We ran DFT (LDA) on Li4KNBr2 (space group R-3m) and found that its computed Eg (direct) is 1.015 eV.
We ran DFT-r2SCAN on Mg4AlSn (space group P4/mmm) and found that its calculated density is 2.685 g/cc, its ⟨dNN⟩ is 2.881 Å, its lattice constant a is 4.714 Å, its c-axis length is 6.761 Å and its mean distance between the aluminum site and the 8 closest atoms is 2.872 Å.
We ran DFT-r2SCAN on chalcopyrite SnZnN2 (+2% uniaxial strain parallel to [001]) and found that its lattice constant a is 4.714 Å, its c-axis length is 9.776 Å, its calculated density is 6.485 g/cc, its ⟨dNN⟩ is 2.062 Å, its minimum first-shell coordination distance d_min of Zn is 2.058 Å and its maximum distance from Zn to its first-shell neighbors is 2.058 Å.
We ran DFT-HSE06 on ScCa2IO6 (space group R3) and found that its ΔHf is -2.20 eV/atom.
When Ti3Si4C7 (space group R3m) ((10-10) biaxial strain, ε = -1%) is calculated with BEEF-vdW, the atomic volume is 11.5 A^3/atom.
When Cd2Sc3InO8 (space group R-3m) (-1.2% biaxial strain in the (0001) plane) is calculated with DFT-r2SCAN, the lattice constant a is 6.316 Å, the c-axis length is 15.88 Å, the calculated density is 5.472 g/cc, the ⟨dNN⟩ is 2.127 Å, the minimum first-shell coordination distance d_min of O is 2.112 Å and the maximum distance from O to its first-shell neighbors is 2.192 Å.
As measured, Hf (P63/mmc) has a volume of 22.38 Å³/atom (diffraction). We ran PET-MAD-S 1.6 (machine-learned potential) on hcp Hf and found that its atomic volume is 22.5 A^3/atom.
We ran DFT-PBEsol on MgSr5Se6 (space group C2/m) and found that its atomic volume is 28.2 A^3/atom.
We ran DFT-PBEsol on IrSi (space group P4/nmm) (remark: without LO-TO splitting) and found that its highest Γ-point phonon frequency is 390 1/cm.
We ran DFT-HSE06 on NaLiAu2F8 (space group C2/m) (+2.4% biaxial strain in the (001) plane) and found that its computed Eg (direct) is 4.578 eV, its E_strained − E_unstrained is 3.118 meV per atom and its mean in-plane stress (negative in compression) is 1.337 GPa.
When InHgCl (space group F-43m) is calculated with vdW-DF2, the electron effective mass m* is 0.77 m0.
When ordered Sn0.25Si0.75 (space group P-4m2) (pressure: 1 GPa) is calculated with DFT-r2SCAN (remark: without LO-TO splitting), the highest Γ-point phonon frequency is 466 1/cm.
We ran DFT (LDA) on BiIn2Ni4Ti4Sb (space group I-4) and found that its computed Eg (direct) is 0.451 eV.
We ran DFT (LDA) on CuAu-ordered CuInS2 (space group P-4m2) (+3% biaxial strain in the (100) plane) and found that its frequency of the lowest Γ-point optical mode (negative values denote imaginary frequencies) is 70.92 1/cm.
When Tl2Sc2SSe3 (space group P3m1) is calculated with DFT-PBEsol, the ΔHf is -1.29 eV/atom.
In the lab, unstrained MgO2 (Pa-3) shows a density of 3.3 g/cm³. We ran DFT-HSE06 on cubic MgO2 ((001) biaxial strain, ε = -1.5%) and found that its calculated density is 3.382 g/cc, its ⟨dNN⟩ is 1.655 Å, its minimum first-shell coordination distance d_min of O is 1.456 Å, its maximum distance from O to its first-shell neighbors is 1.456 Å and its perpendicular strain ε⊥ along the (001) normal is 0.933 %.
We ran DFT-HSE06 on Cu3Sn2 (space group C2/m) and found that its computed VBM–CBM gap is 0.00 eV.
We ran WC on Hf3ZrC2N2 (space group P4mm) and found that its atomic volume is 12.0 A^3/atom.
When ScSi2NbO8 (space group I-4m2) is calculated with DFT-PBEsol, the computed VBM–CBM gap is 2.97 eV.
When BaMg3La2 (space group P4/mmm) (-1.5% uniaxial strain along [110]) is calculated with OFR2, the density of electronic states g(E) within roughly 0.2 eV on either side of the Fermi level is 0.951 states/eV per atom, the E_strained − E_unstrained is 1.300 meV per atom and the σ_uniaxial (tensile > 0) is -0.676 GPa.
We ran DFT-PBEsol on MgGe2O5 (space group Cmcm) (remark: doubtful) and found that its harmonic mean of the directional hole effective masses is 2.150 m0.
We ran DFT-r2SCAN on Cd3Hg2S4Te (space group Imm2) (+3% biaxial strain in the (100) plane, other dimensions held) and found that its ⟨dNN⟩ is 2.634 Å, its minimum first-shell coordination distance d_min of Hg is 2.618 Å and its maximum distance from Hg to its first-shell neighbors is 2.845 Å.
When Bi2ZnCaSr (space group Cmc21) is calculated with DFT-PBEsol, the ΔHf is -0.71 eV/atom.
When AuPtLaZn (space group R3m) is calculated with PET-MAD-S 1.6 (machine-learned potential), the second-order elastic constant C44 is 31.72 GPa, the ν_VRH is 0.338, the polycrystalline longitudinal sound velocity is 3.403 km s⁻¹, the vt (polycrystal) is 1.684 km s⁻¹ and the elastic-constant Debye temperature TD is 202.9 K.